DFT results

BiAsO4 (bismuth(III) arsenate) (No. 88), -0.5% biaxial strain in the (110) plane by HSE06 -> computed min. direct gap 4.540 eV
CsBr2 (No. 12), on the lattice of FrBr2 by B1WC -> computed min. direct gap 3.207 eV
AgZn2InSe4 (No. 121), -1.5% biaxial strain in the (001) plane by HSE06 -> computed min. direct gap 1.455 eV, E_strained − E_unstrained 2.168 meV/atom, average in-plane stress (σxx + σyy)/2 (tensile > 0) -0.917 GPa
LiCl (F-43m) by HSE06 -> computed min. direct gap 7.380 eV [observed: LiCl (rock salt, Fm-3m): band gap = 9.4 eV (mostly low-temperature values)]
rhombohedral Ba2BiTaO6, -2% biaxial strain in the (10-10) plane by HSE06 (remark: doubtful: the cells may differ in a second way, such as a distortion that only some of them made, so their differences needn't come from the stated change) -> computed min. direct gap 3.328 eV [observed: Ba2BiTaO6 (R-3): band gap = 3.2 eV (film, 40 nm, optical absorption)]
BaS2O6 (No. 146), on the lattice of CaS2O6 by HSE06+D3(BJ) -> computed min. direct gap 7.594 eV
ZnO (zinc(II) oxide) (No. 156) by DD-r2SCANH -> computed min. direct gap 3.207 eV [observed: ZnO (P63mc): band gap = 3.2 eV (300 K)]
Rh2O3(II)-type gallia, -0.5% biaxial strain in the (010) plane by HSE06 -> computed min. direct gap 4.529 eV, E_strained − E_unstrained 0.643 meV/atom, average in-plane stress (σxx + σyy)/2 (tensile > 0) -2.220 GPa [observed: unstrained Ga2O3 (β, C2/m): smallest direct gap = 4.9 eV (ARPES)]
2H-SnS2 (P-3m1), at 4.5 GPa by rMS-RPBEl -> computed min. direct gap 2.211 eV [observed: SnS2 (P-3m1) at ambient pressure: smallest direct gap = 2.88 eV (optical measurement)]
tetragonal zircon bismuth orthovanadate by HSE06 -> computed min. direct gap 3.721 eV
InN (indium(III) nitride) (No. 216), -4.5% biaxial strain in the (110) plane, other dimensions held by HSE06 -> computed min. direct gap 0.770 eV, E_strained − E_unstrained 75.44 meV/atom, average in-plane stress (σxx + σyy)/2 (tensile > 0) -18.65 GPa [observed: unstrained InN (zincblende, F-43m): band gap = 0.61 eV (direct)]
hexagonal gallium sesquisulfide, -2% biaxial strain in the (0001) plane by evGW@r2SCAN -> computed min. direct gap 3.748 eV [observed: unstrained Ga2S3 (Cc): band gap = 3.2 eV]